Computed values

## YSc₂InN₄ (No. 10), under +4.5% shear between [100] and [010]
RPBE results
calculated band gap: 0.8 eV

## C15 RbBi₂
r2SCAN+D4 results
cell volume per atom: 37 A^3/atom

## NaAsSeTe (No. 160)
PET-MAD-S 1.6 (machine-learned potential) results
c44: 11.74 GPa
polycrystalline Poisson's ratio ν (Hill average): 0.336
longitudinal acoustic velocity (polycrystalline average): 3.353 km/s
transverse acoustic velocity vT in polycrystalline form: 1.667 km/s
elastic Debye temperature θD: 187.9 K

## Sc₃GaO₆ (No. 155), R32 ordering, 38% unlike pairs
PBE results
heat of formation: -3.1 eV/atom

## Ti₃VO₈ (No. 115), at a pressure of 7.5 GPa
PBE results
length of lattice vector a: 3.760 Å
unit-cell parameter c: 9.320 Å
crystallographic density Dx: 4.064 g/cm³
average distance from each atom to its closest neighbor: 1.914 Å
shortest bond length from V to its first coordination sphere: 1.903 Å
largest V–ligand distance in the first coordination shell: 1.927 Å

## TaNO (C2/m)
HSE06@PBE results
calculated lowest direct band-gap energy E_dir: 3.794 eV
experimental value: smallest direct gap 2.59 eV (powder, optical)

## Mg₄ZrSnSi₂N₈ (No. 1)
PBE results
hole effective mass mh* harmonically averaged over directions: 2.132 m_e

## RhSi (No. 14), ε_biax = -0.75% in the (001) plane
PET-OMAD-S (machine-learned potential) results
strain-induced change in total energy: 1.549 meV atom⁻¹
average in-plane stress (tensile positive): -2.563 GPa